Crystal & Symmetry & Functional & Remark & Result & expt. \\
\hline
natrochalcite-type NaNi$_{2}$H$_{3}$S$_{2}$O$_{10}$ & - & r2SCAN+U & - & calculated min. direct gap 4.38 eV & - \\
Ba4Hf3O10 & I4/mmm & PBE0 & - & calculated min. direct gap 6.05 eV; calculated band gap with SOC 5.91 eV; D$_{calc}$ 7.88 g/cm³; E$_{compound}$ − E$_{competing}$ phases 0 meV atom⁻¹ & - \\
ZnSnGeAsP & P1 & HSE & - & calculated min. direct gap 0.69 eV; D$_{calc}$ 5.47 g/cm³; E$_{compound}$ − E$_{competing}$ phases 153 meV atom⁻¹ & - \\
ordered Sr$_{0.5}$Ca$_{0.5}$O$_{2}$ & C2 & r2SCANh & - & calculated min. direct gap 5.21 eV; D$_{calc}$ 3.85 g/cm³; E$_{compound}$ − E$_{competing}$ phases 20 meV atom⁻¹ & - \\
BaZrO$_{3}$ & Imma & HSE & - & calculated min. direct gap 4.73 eV; calculated band gap with SOC 4.71 eV & BaZrO3 (cubic perovskite, Pm-3m): smallest direct gap 5.3 eV (Γ-Γ); BaZrO3 (perovskite, Pm-3m): band gap 5.0 eV (powder, optical spectroscopy) \\
Sr$_{2}$La$_{2}$O$_{5}$ & Cmcm & PBE0 & - & calculated min. direct gap 5.37 eV; calculated band gap with SOC 5.27 eV; D$_{calc}$ 5.65 g/cm³; E$_{compound}$ − E$_{competing}$ phases 63 meV atom⁻¹ & - \\
schafarzikite-type ZnSb$_{2}$O$_{4}$ & - & HSEsol & - & calculated min. direct gap 3.53 eV; D$_{calc}$ 5.88 g/cm³; E$_{compound}$ − E$_{competing}$ phases 1 meV atom⁻¹ & - \\
rhombohedral Mn1 O6 Ti2 Zn1 & R3, no. 146 & HSE & - & calculated min. direct gap 3.30 eV & - \\
ScInSe3 & Cmc21 & HSE06+D3 & - & calculated min. direct gap 2.11 eV; D$_{calc}$ 5.21 g/cm³; E$_{compound}$ − E$_{competing}$ phases 29 meV atom⁻¹ & - \\
Mg$_{2}$B$_{2}$O$_{5}$ & P$\bar{1}$ & HSE & - & calculated min. direct gap 7.24 eV; D$_{calc}$ 2.91 g/cm³; E$_{compound}$ − E$_{competing}$ phases -11 meV atom⁻¹ & density 2.92 g/cm³ (triclinic) \\
chalcopyrite BeSnAs$_{2}$ & I$\bar{4}$2d & HSE & - & calculated min. direct gap 1.53 eV; D$_{calc}$ 5.22 g/cm³; E$_{compound}$ − E$_{competing}$ phases -63 meV atom⁻¹ & - \\
HfOS & P2$_{1}$3 & HSE & - & calculated min. direct gap 4.78 eV; calculated band gap with SOC 3.88 eV & - \\
YVO$_{2}$(SeO$_{3}$)$_{2}$ & Aem2 & HSE & - & calculated min. direct gap 2.56 eV; calculated band gap with SOC 2.54 eV & band gap 2.7 eV (powder, UV-vis diffuse reflectance) \\
AgHg2GaSe4 & I-42m & HSE & - & calculated min. direct gap 0.55 eV; calculated band gap with SOC 0.46 eV; D$_{calc}$ 6.81 g/cm³; E$_{compound}$ − E$_{competing}$ phases 2 meV atom⁻¹ & - \\
Zn2ScSbO6 & R3 & r2SCANh & - & calculated min. direct gap 4.16 eV; calculated band gap with SOC 4.01 eV; D$_{calc}$ 5.90 g/cm³; E$_{compound}$ − E$_{competing}$ phases 46 meV atom⁻¹ & - \\
Er2Si2O7 & P21/c & HSE & 4f levels left out & calculated min. direct gap 6.78 eV & - \\
NaLaMgWO6 & C2/m & r²SCAN & - & calculated min. direct gap 3.63 eV & - \\
CuMg4O2(AsO4)2 & P-1 & r2SCAN+U & - & calculated min. direct gap 2.56 eV & - \\
Ba$_{2}$AuScO$_{4}$ & P4/mmm & HSE & - & calculated min. direct gap 3.10 eV; calculated band gap with SOC 2.90 eV & - \\
CdCN$_{2}$ & R$\bar{3}$m & HSE & - & calculated min. direct gap 3.75 eV; calculated band gap with SOC 3.62 eV & - \\
PbGe3Te4 & R3m & HSE & - & calculated min. direct gap 1.02 eV & - \\
V2O5 & Pnma & HSE06+D3 & - & calculated min. direct gap 3.87 eV; D$_{calc}$ 3.46 g/cm³; E$_{compound}$ − E$_{competing}$ phases 16 meV atom⁻¹ & V2O5 (Pmmn): smallest direct gap 2.3 eV (powder, diffuse reflectance); V2O5 (rhombic, Pmmn): density 3.357 g/cm³ (291 K) \\
BiInSe$_{3}$ & R3m & HSE & - & calculated min. direct gap 1.27 eV; calculated band gap with SOC 0.65 eV & BiInSe3 (alloy, R-3m): band gap 0.85 eV (film, optical) \\
SrCaSn & Pnma & HSE & - & calculated min. direct gap 0.64 eV & - \\